First-principles data

formula  space group  theory  volume [Å³/atom]  expt.
orthorhombic HfPdSi  Pnma  PBE  16  volume 16.05 Å³/atom (diffraction)